monoclinic NiCu₂GeO₄ (C2/m) by HSE06 -> calculated band-gap energy 2.18 eV
CeHfO4 (I41/a) by HSE06 -> calculated band-gap energy 3.57 eV
orthorhombic Cu₂Ba₂O₅ (Pna2₁) by r²SCAN+U -> calculated band-gap energy 1.32 eV
rhombohedral ScLu₂LaBa₃O₉ (R3) by r2SCAN -> calculated band-gap energy 3.81 eV
Mg2Hf3N4 (R-3m) by r2SCAN -> calculated band-gap energy 0.00 eV
monoclinic BS (P2/m) by HSE06 -> calculated band-gap energy 3.56 eV [expt.: BS (rhombohedral layered r-BS, R-3m): band gap 3.1 eV (powder, 300 K, UV-visible absorption spectroscopy)]
monoclinic YLaSb₂Se₆ (P2₁/c) by TASK -> calculated band-gap energy 2.11 eV
PtVB5P6O26 (P2) by r2SCAN -> calculated band-gap energy 1.06 eV
rhombohedral Sc₈O₇ (R3̄m) by r2SCAN -> calculated band-gap energy 0.00 eV
monoclinic TaPrO₄ (C2/c) by HSE06 (remark: 4f levels left out) -> calculated band-gap energy 5.67 eV
As3Se2 (R-3m) by r²SCAN+rVV10 -> calculated band-gap energy 0.00 eV [expt.: As3Se2 (amorphous): optical gap 1.85 eV (film, unimplanted, optical absorption)]
bixbyite Ga₂O₃ by HSEsol -> calculated band-gap energy 4.46 eV [expt.: Ga2O3 (C2/m): band gap 4.8 eV]
monoclinic Nb₂CaO₆ (C2/m) by HSE06 -> calculated band-gap energy 5.26 eV
orthorhombic TaZrPbTlO₆ (Ama2) by HSE06 -> calculated band-gap energy 3.04 eV
trigonal Bi₂Mg₂Ba (P3̄m1) by r2SCAN -> calculated band-gap energy 1.08 eV
tetragonal YGdH₂O₂ (P4̄m2) by HSE06 -> calculated band-gap energy 4.70 eV